First-principles data

Q: What does SevenNet-0 (machine-learned potential) give for NdIrSi₃ (space group I4mm, #107) (on the lattice of NdCoSi3)?
A: The lowest zone-center optical phonon frequency (negative if imaginary) is 74.32 cm-1.

As measured, ZrSSe (P-3m1) has a band gap of 1.46 eV (single crystal, n-type, approximate).
Task: estimate the HSE06 result for ZrSSe (space group Pmn21).
Answer: calculated bandgap 1.38 eV

Q: What does SCAN give for CsY₂TlS₄ (space group P6̄m2, #187) (remark: doubtful: the cell isn't fully relaxed)?
A: The enthalpy of formation is -1.95 eV atom⁻¹.

Q: What does r²SCAN-L give for Ta₃W₂ (space group I4/mmm, #139)?
A: The density of states within about 0.2 eV of the Fermi energy is 0.912 states/eV per atom.

Task: estimate the r²SCAN result for AuAl₃P₄ (space group P3m1, #156).
Answer: volume 20.7 Å³/atom

Task: estimate the r²SCAN result for CrRu₂Pb (space group R3̄m, #166).
Answer: enthalpy of formation 0.22 eV atom⁻¹

Task: estimate the r²SCAN result for BaSeBr (space group Immm, #71) (-3% uniaxial strain along [010]).
Answer: lowest zone-center optical phonon frequency (negative if imaginary) 44.46 cm-1, ⟨ε_∞⟩ 3.667 and direction-averaged n(0) 1.915

Task: estimate the SevenNet-0 (machine-learned potential) result for K2NbRuO6 (space group Fm-3m) (remark: without LO-TO splitting).
Answer: highest optical phonon frequency at Γ 811 cm-1

Task: estimate the HSE06 result for HgSc₂SeTe₃ (space group P1, #1).
Answer: volume 35.6 Å³/atom

Q: What does GGA-PBEsol give for MgCdGe₂P₄ (space group I4̄, #82)?
A: The lowest zone-center optical phonon frequency (negative if imaginary) is 74.29 cm-1, the ⟨ε_∞⟩ is 11.12 and the direction-averaged n(0) is 3.335.

Q: What does r²SCAN give for La2CoNiO6 (space group R-3) (remark: without LO-TO splitting)?
A: The highest optical phonon frequency at Γ is 576 cm-1.

Experimentally, BaS (Fm-3m) has a volume of 32.58 Å³/atom (diffraction).
Task: estimate the GGA-PBEsol result for BaS (space group P6₃/mmc, #194).
Answer: volume 31.1 Å³/atom

Q: What does GGA-PBEsol give for TaMo (space group Imma, #74)?
A: The lowest zone-center optical phonon frequency (negative if imaginary) is 146.9 cm-1, the λ_e-ph is 0.268 and the electron mean free path λ (300 K) is 15.21 nm.

Task: estimate the AK13 result for KInCl₄ (space group I4̄, #82).
Answer: electron effective mass m* 2.81 m0

Q: What does GGA-PBEsol give for ScAsTe (space group P4/nmm)?
A: The elastic tensor component C33 is 118.8 GPa, the elastic tensor component C44 is 36.26 GPa, the ν_VRH is 0.265, the longitudinal sound speed in the polycrystalline material is 4.660 km s⁻¹, the v_t (polycrystal) is 2.636 km s⁻¹ and the Θ_D (elastic) is 314.6 K.

Task: estimate the r²SCAN+rVV10 result for Cu2NiCo (space group P4/mmm).
Answer: magnetic moment 0.68 μB per atom

Task: estimate the DD-PBE0 result for Cs2AlGaF8 (space group I4/mmm).
Answer: calculated bandgap 11.76 eV

Task: estimate the GGA-PBEsol result for TiCu₂Sn (space group I4/mmm, #139).
Answer: enthalpy of formation -0.10 eV atom⁻¹

Q: What does PET-OMAD-S+D3(BJ) (machine-learned potential) give for LiBa2AgP2 (space group P-6m2)?
A: The enthalpy of formation is -0.86 eV atom⁻¹.

Q: What does r²SCAN0 give for Al5Bi2AsSb2 (space group R3m)?
A: The calculated bandgap is 1.41 eV.

Q: What does r²SCAN give for Ga₂PN (space group P4/mmm, #123) (+2.4% biaxial strain in the (001) plane)?
A: The calculated bandgap is 0.00 eV.

Task: estimate the HSE06 result for AgCu₂Al₂ (space group Cm, #8).
Answer: enthalpy of formation -0.12 eV atom⁻¹

Task: estimate the HSE06 result for K₂NaI₂Br (space group Immm, #71).
Answer: volume 39.4 Å³/atom

Task: estimate the AM05 result for InSnF₅ (space group Immm, #71) (+0.75% biaxial strain in the (001) plane).
Answer: energy difference ΔE with respect to the unstrained lattice 0.733 meV atom⁻¹ and mean in-plane normal stress in the tension-positive convention 0.756 GPa